DFT results

the strontium niobium oxide Sr₂NbO₄ (space group I4/mmm) (uniaxially strained by +2% along [110]) was studied in MACE-MPA-0 (machine-learned potential) (remark: without LO-TO splitting), where its highest Γ-point phonon frequency equals 547 cm-1.

Within GGA-PBEsol, Mg4IrCuSn2 (space group P-6m2) (remark: without LO-TO splitting) is found to have a highest Γ-point phonon frequency of 295 cm-1.

Within r²SCAN, GeSi₃ (space group P4̄m2) (under an applied pressure of 2 GPa) (remark: without LO-TO splitting) is found to have a highest Γ-point phonon frequency of 507 cm-1. When Si0.75Ge0.25 (diamond-type random alloy, Fd-3m) is measured, the highest zone-centre phonon is 502 cm⁻¹ (film, 300 K, Raman scattering).

Within HSE, CdCN2 (space group R-3m) (+4.5% shear strain between [0001] and [11-20]) (remark: without LO-TO splitting) is found to have a highest Γ-point phonon frequency of 2087 cm-1.

Within HSE, Mn2B (space group I4/mcm) (-1% biaxial strain in the (100) plane) (remark: without LO-TO splitting) is found to have a highest Γ-point phonon frequency of 651 cm-1.

Within HISS+SOC, L12 Pt₃Al (ε_biax = -0.8% in the (110) plane) (remark: without LO-TO splitting) is found to have a highest Γ-point phonon frequency of 233 cm-1.

Within PET-OMAD-S (machine-learned potential), Ge₂SSe (space group R3̄m) (remark: without LO-TO splitting) is found to have a highest Γ-point phonon frequency of 187 cm-1.

the francium thallium indium chloride Fr₂Tl₃InCl₆ (space group Amm2) was studied in r²SCAN (remark: without LO-TO splitting), where its highest Γ-point phonon frequency equals 161 cm-1.

the rubidium barium bismuth antimonide Rb₂Ba₂BiSb (space group P4̄m2) (using the K₂Ba₂BiSb cell parameters) was studied in GGA-PBEsol (remark: without LO-TO splitting), where its highest Γ-point phonon frequency equals 114 cm-1.

the Hf-Zn-In compound Hf₃Zn₂In (space group P4/mmm) (uniaxial strain ∥ [001]: +1%, transverse dimensions constant) was studied in r²SCAN (remark: without LO-TO splitting), where its highest Γ-point phonon frequency equals 181 cm-1.

Cs₂Ga₂As₂O (space group C2/m) (shear strain of +6.75% between the [100] and [010] directions) was studied in HSE (remark: without LO-TO splitting), where its highest Γ-point phonon frequency equals 647 cm-1.

HfSi₃C₄ (space group R3m) was studied in r²SCAN (remark: without LO-TO splitting), where its highest Γ-point phonon frequency equals 889 cm-1.